First-principles data

[PET-OMAD-S (machine-learned potential)] LiBr [No. 194]: volume = 20 Å³/atom; vs lab value: LiBr (Fm-3m): volume 20.81 Å³/atom (diffraction)
[DFT-PBEsol] β-Ge3N4 [No. 176]: volume = 13 Å³/atom
[DFT-PBEsol] Hf2ZrNbO8 [No. 115], +0.5% equibiaxial strain in (110): volume = 11 Å³/atom
[MACE-MPA-0 (machine-learned potential)] PbCuTe2 [P4/mmm]: volume = 29 Å³/atom
[DFT (r2SCAN)] ZrSnS4 [No. 7]: volume = 21 Å³/atom
[rVV10] α-MoCl3, -2.4% equibiaxial strain in (001): volume = 22 Å³/atom; vs lab value: unstrained MoCl3 (C2/m): volume 22.22 Å³/atom (diffraction)
[rVV10] alpha-GeSe: volume = 25 Å³/atom; vs lab value: volume 22.57 Å³/atom (diffraction)
[DFT (r2SCAN)] TiRu2Al [No. 123]: volume = 14 Å³/atom
[rev-vdW-DF2] 2H-WSe2 [P63/mmc]: volume = 21 Å³/atom; vs lab value: volume 20.15 Å³/atom (diffraction)
[DFT-PBEsol] YInN2 [No. 166]: volume = 13 Å³/atom
[SevenNet-0 (machine-learned potential)] Au2O3Br [No. 166]: volume = 17 Å³/atom
[DFT (LDA)] Pb2SiGe3 [No. 156]: volume = 27 Å³/atom
[PW91] Li2NiZrO4 [No. 12], -0.8% uniaxial strain parallel to [010]: volume = 10 Å³/atom
[DFT-PBE] Sr2ZrRuO6 [C2/m]: volume = 13 Å³/atom
[DFT-PBE] YCo3Pd2 [No. 182]: volume = 15 Å³/atom
[DFT-PBE] ZrSi2 [No. 225]: volume = 21 Å³/atom; vs lab value: ZrSi2 (Cmcm): volume 16.79 Å³/atom (diffraction)
[PBE+U] K3MnB2O6 [No. 58]: volume = 16 Å³/atom
[rigid-ion Morse (force field)] Ba2ZrTiO6 [P4/mmm], -0.75% uniaxial strain along [110]: volume = 14 Å³/atom
[MACE-MPA-0 (machine-learned potential)] PdNiGe [No. 156], -0.8% equibiaxial strain in (0001): volume = 14 Å³/atom
[rev-vdW-DF2] Cu3GeO4 [No. 8], external pressure of 12 GPa: volume = 10 Å³/atom
[PET-MAD-S 1.6+D3(BJ) (machine-learned potential)] WMoS2Se2 [No. 156]: volume = 19 Å³/atom
[DFT (LDA)] NaLaTi2O6 [Pmm2], at 5 GPa: volume = 11 Å³/atom
[MACE-MPA-0 (machine-learned potential)] Sn2Sb2O7 [P21/c]: volume = 20 Å³/atom
[DFT (LDA)] Pt2CuAl [No. 123], +3.6% uniaxial strain parallel to [001]: volume = 13 Å³/atom